Calculated properties

According to r²SCAN, CaHfPt₂Sn in I4̄m2, no. 119 (lattice parameters set to CaTiPt₂Sn values) (remark: without LO-TO splitting) has a highest zone-center phonon of 209 cm⁻¹.
According to GGA-PBEsol, PdPt₃Zn₄ in P4/mmm, no. 123 has a volume of 13.9 Å³ per atom.
According to r2SCAN+rVV10, Hg₄PbSe₄Te in Imm2, no. 44 has a formation energy of -0.20 eV per atom.
Experiment gives Ga3P2Sb (alloy, F-43m) a highest zone-centre phonon of 335 cm⁻¹ (film, Raman scattering). At the GGA-PBEsol level, Ga3P2Sb in I-4m2 (at 6 GPa) (remark: without LO-TO splitting) shows a highest zone-center phonon of 371 cm⁻¹.
According to HSE, LaTi₂Ni in P4/mmm, no. 123 has a calculated band gap of 0.00 eV.
In experiments on unstrained LaNiO2 (infinite-layer tetragonal, P4/mmm), a = 3.958, c = 3.363 Å (300 K, powder XRD). At the GGA-PBEsol level, LaNiO2 in P4/mmm (-1% biaxial strain in the (100) plane) shows a lattice constant c of 3.322 Å, a density of 7.636 g/cm³, a mean distance to the nearest neighbour of 2.085 Å, a shortest distance from O to its first shell of neighbours of 1.922 Å, a longest distance from O to its first shell of neighbours of 1.955 Å and a strain normal to the (100) plane of 0.728 %.
According to HSE, CuInC4N4 in P-43m has a calculated smallest direct gap of 4.740 eV.
Experimentally, La2Ti2O7 (monoclinic perovskite, P21) has a band gap of 3.8 eV. At the AM05 level, La2Ti2O7 in C2/m shows a calculated band gap of 4.05 eV.
At the HSE level, TiTaZrAl₅ in P4/mmm, no. 123 shows a lowest optical phonon at the zone centre (negative if imaginary) of 140.2 cm⁻¹.
At the optB88-vdW level, WZn in P2₁/m, no. 11 shows a calculated band gap of 0.00 eV.
At the r²SCAN level, Eu₄O₄SeS in C2/m, no. 12 shows a volume of 18.1 Å³ per atom.
According to GGA-PBEsol, Zr₃TaCN₃ in Amm2, no. 38 has a lowest optical phonon at the zone centre (negative if imaginary) of 117.2 cm⁻¹.
At the r²SCAN level, CsBeAs in P6̄m2, no. 187 shows a volume of 26.4 Å³ per atom.
According to HSE, chalcopyrite beryllium silicon nitride in I4̄2d, no. 122 (biaxial ε_∥ = -1%, (110) plane) has a calculated band gap of 4.81 eV.
According to HSEsol, Cs₂RhF₅ in P4/mmm, no. 123 has a calculated band gap of 2.57 eV.
At the HISS level, Mn₃Cu in Pm3̄m, no. 221 (lattice parameters set to Mn₃Pt values) shows a magnetic moment of 2.99 μB per atom.
According to GGA-PBEsol, VNi in P4/nmm, no. 129 has a density of states within about 0.4 eV of the Fermi level of 0.948 states/eV per atom and a highest zone-centre vibration of the computed cell of 317.2 cm⁻¹.
At the r²SCAN level, ZnMoN₂ in P6₃/mmc, no. 194 (biaxial ε_∥ = +1.5%, (101̄0) plane) shows a lowest optical phonon at the zone centre (negative if imaginary) of 54.69 cm⁻¹.
At the r²SCAN level, KLi₂As in Pmmn, no. 59 shows a formation energy of -0.73 eV per atom.
According to GGA-PBEsol, Ta₂NiAu in P4mm, no. 99 has a resistivity times mean free path, ρλ (in the basal plane) of 12.91 10⁻¹⁶ Ω m² and a resistivity times mean free path, ρλ (along c) of 24.85 10⁻¹⁶ Ω m².
According to GGA-PBEsol, LaY in P4/mmm has a density of 5.765 g/cm³, a mean distance to the nearest neighbour of 3.567 Å, a mean distance from La to its 12 nearest neighbours of 3.595 Å and a mean distance from Y to its 12 nearest neighbours of 3.595 Å.
At the r²SCAN level, LaAuAl₃ in I4mm, no. 107 shows a resistivity times mean free path, ρλ (along c) of 23.30 10⁻¹⁶ Ω m².
At the SevenNet-0 (machine-learned potential) level, BaGaInS4 in P4/nbm shows a formation energy of -1.11 eV per atom.
According to rev-vdW-DF2, In₂GaAlSb₃As in P1, no. 1 has a volume of 31.4 Å³ per atom.